{"compound": "Cd3Zn3S5Se", "space_group": "P3m1", "method": "Stillinger-Weber (force field)", "bulk modulus [GPa]": 76}
{"compound": "Ga7AlP3As5", "space_group": "Cm", "method": "GFN1-xTB (tight binding)", "bulk modulus [GPa]": 61}
{"compound": "rock-salt TiN", "space_group": "Fm-3m", "system": "on the lattice of GaN", "method": "WC", "bulk modulus [GPa]": 267, "experiment": "unstrained TiN (rock-salt, Fm-3m): bulk modulus 318 GPa"}
{"compound": "alpha-cristobalite SiO2", "space_group": "P41212", "method": "r2SCAN+SOC", "bulk modulus [GPa]": 15, "experiment": "bulk modulus 16.4 GPa (single crystal, Brillouin scattering)"}
{"compound": "ZrHf5C6", "space_group": "C2/m", "method": "MACE-MPA-0 (machine-learned potential)", "bulk modulus [GPa]": 284}
{"compound": "ScYN2", "space_group": "I4_1/amd", "method": "PET-OMAD-S (machine-learned potential)", "bulk modulus [GPa]": 173}
{"compound": "α-AlF3", "space_group": "R-3c", "system": "on the lattice of GaF3", "method": "GGA-PBEsol", "bulk modulus [GPa]": 22, "experiment": "unstrained AlF3 (R-3c): bulk modulus 53.06 GPa (powder, 295 K, diamond-anvil X-ray diffraction)"}
{"compound": "B3 aluminum monophosphide", "method": "PBE+D3(BJ)", "bulk modulus [GPa]": 89, "experiment": "bulk modulus 95 GPa"}